ordered Ga<sub>0.5</sub>Al<sub>0.5</sub>N in Cm; HSE06@PBE; calculated largest energy gap near the Fermi level: 4.294 eV; calculated gap between the highest occupied and lowest unoccupied levels: 4.294 eV
CuP2 in P21/c; r²SCAN+D3(BJ); calculated largest energy gap near the Fermi level: 1.034 eV; calculated gap between the highest occupied and lowest unoccupied levels: 1.034 eV; vs experiment: band gap = 1.55 eV (optical absorption edge at room temperature)
SnGeO4 in P-421m; HSE06 hybrid DFT; calculated largest energy gap near the Fermi level: 2.842 eV; calculated gap between the highest occupied and lowest unoccupied levels: 2.842 eV
Ga<sub>16</sub>GeAs<sub>15</sub> in I-43m; DFT (PBE); calculated largest energy gap near the Fermi level: 0.344 eV; calculated gap between the highest occupied and lowest unoccupied levels: 0.000 eV